Crystal, Symmetry, Case, Theory, Remark, Result, expt.
Ni5Te2O12, "R-3, rhombohedral", -, r2SCAN+U, -, atomic volume 10.3 A^3/atom, -
NaBa2RhO6, Imm2, -, DFT (r2SCAN), -, largest atomic magnetic moment 1.17 μB; magnetisation μ0M 0.00 T; energy of the lowest non-ferromagnetic order relative to the ferromagnetic state -20 meV per magnetic atom, -
NbRhB, P-62m, -, DFT (r2SCAN), -, total magnetic moment per atom 0.00 μ_B/atom, -
CsLa2CuSe6, "C2/m, monoclinic", -, hybrid DFT (HSE06), -, calculated lowest direct bandgap 0.92 eV, -
Sm2V2O3S2, "I4/mmm, tetragonal", -, DFT (r2SCAN), 4f levels left out, calculated lowest direct bandgap 0.89 eV, -
Th3Pt3Sb4, "P3m1, trigonal", -, r2SCAN+rVV10, -, mass per unit volume 10.42 g/cm3; formation energy with respect to competing phases 506 meV atom⁻¹; cohesive energy (E_coh) 5.62 eV/atom; N(EF) 0.28 per eV per atom, -
Mo4H3, "P3m1, trigonal", -, DFT (r2SCAN), -, total magnetic moment per atom 0.00 μ_B/atom, -
Lu2Ni3B6, "Cmmm, orthorhombic", -, DFT (r2SCAN), -, formation energy -0.63 eV/atom, -
Zr4N5, "I4/m, tetragonal", -, DFT (r2SCAN), -, atomic volume 13.1 A^3/atom, -
ZrMo2O8, "C2/m, monoclinic", -, GW (G0W0 from r2SCAN), -, calculated bandgap 4.79 eV, -
PtSeI, P-1, -, rev-vdW-DF2, -, total magnetic moment per atom 0.00 μ_B/atom, -
Ta3Co, "Pm-3n, cubic", -, DFT (PBE), -, formation energy -0.10 eV/atom, -
KGeON, "Pca2_1, orthorhombic", -, DFT (r2SCAN), -, formation energy -1.17 eV/atom, -
Sn2TaO2F5, "P-1, triclinic", ISPIN = 1, r2SCAN+rVV10, -, mass per unit volume 5.45 g/cm3; cohesive energy (E_coh) 5.25 eV/atom, -
CoNi5In2, "Amm2, orthorhombic", "double counting: fixed, kelvin: 600", "PBEsol+DMFT at 600 K with a fixed double counting, paramagnetic", -, "charge gap of the paramagnetic DMFT solution 0.0 eV; m*/m_band (DMFT) 2.1; linear specific-heat coefficient γ (DMFT, per f.u.) 83.3 mJ/(mol K²); largest long-lived local moment along one axis in paramagnetic DMFT 1.1 μB; largest DMFT instantaneous on-site magnetic moment (z component) 1.64 μB", -
HfNi4Al8, "I4/mmm, tetragonal", -, DFT (r2SCAN), -, mass per unit volume 5.89 g/cm3; formation energy with respect to competing phases 33 meV atom⁻¹; cohesive energy (E_coh) 4.71 eV/atom; N(EF) 0.43 per eV per atom, -
KSiBO4, "P6_3, hexagonal", -, DD-r2SCANH, -, "DD-r²SCANH direct–fundamental gap difference Eg,dir − Eg 0.09 eV", -
NaAlH4, "C2, monoclinic", -, DFT (PBE), -, formation energy -0.12 eV/atom, "NaAlH4 (I41/a): formation enthalpy -27 kcal/mol, or -0.195 eV/atom (298 K, crystalline)"
CsCrBr3, "P2_1/c, monoclinic", -, r2SCAN+rVV10, -, atomic volume 32.3 A^3/atom, CsCrBr3 (P63mc): volume 32.44 Å³/atom (diffraction)
LiIrSiO4, "P4_122, tetragonal", -, DFT (r2SCAN), -, calculated lowest direct bandgap 2.82 eV, -
Cs2AgSbI6, "P-3m1, trigonal", -, r2SCAN+rVV10, -, formation energy -0.95 eV/atom, -
B2O3-I, "P3_121, trigonal", -, DFT (PBE), -, formation energy -2.37 eV/atom, "formation enthalpy -1273.5 kJ/mol (hexagonal, 298 K)"
Cr2NbWO8, "Cm, monoclinic", -, DFT (r2SCAN), -, total magnetic moment per atom 0.00 μ_B/atom, -
CrO2, "C2/m, monoclinic", -, r2SCAN+U, -, formation energy -2.02 eV/atom, CrO2 (P42/mnm): formation enthalpy -2.1 eV/atom (298 K)
MgVO3, "P-1, triclinic", -, r2SCAN+U, -, largest atomic magnetic moment 0.75 μB; magnetisation μ0M 0.00 T; energy of the lowest non-ferromagnetic order relative to the ferromagnetic state -9 meV per magnetic atom, -
Ca2BiVO6, "Cmc2_1, orthorhombic", -, hybrid DFT (HSE06), -, calculated lowest direct bandgap 4.13 eV, -
Th3NbInSn4, "Cmcm, orthorhombic", -, DFT (PBEsol), -, mass per unit volume 9.88 g/cm3; N(EF) 0.58 per eV per atom, -
MoTe2, "P6_3/mmc, hexagonal", -, r2SCAN+rVV10, -, calculated bandgap 1.00 eV, MoTe2 (phase not stated): band gap 1.0 eV (layer-type structure)
Mg2ZnP2, "Pbcn, orthorhombic", -, DFT (r2SCAN), -, atomic volume 19.2 A^3/atom, -
NaThReH6, "F-43m, cubic", pair: Na Th, "PET-MAD, in a cluster expansion on structures that the potential relaxed and DFT didn't", -, order–disorder transition temperature from an MLIP-based cluster expansion 1696 K; temperature of complete disorder from a cluster expansion fitted to a machine-learned potential 1812 K; antisite fraction at 1000 K from an MLIP-based cluster expansion 0.0 %; cluster-expansion ordering energy based on a machine-learned interatomic potential 49 meV atom⁻¹, -
Nb2WBC, "Cmcm, orthorhombic", -, DFT (r2SCAN), -, mass per unit volume 10.41 g/cm3; formation energy with respect to competing phases 68 meV atom⁻¹; cohesive energy (E_coh) 7.47 eV/atom; N(EF) 0.35 per eV per atom, -
Zn2P2Se6, "R-3, rhombohedral", -, vdW-DF-cx, -, formation energy -0.28 eV/atom, -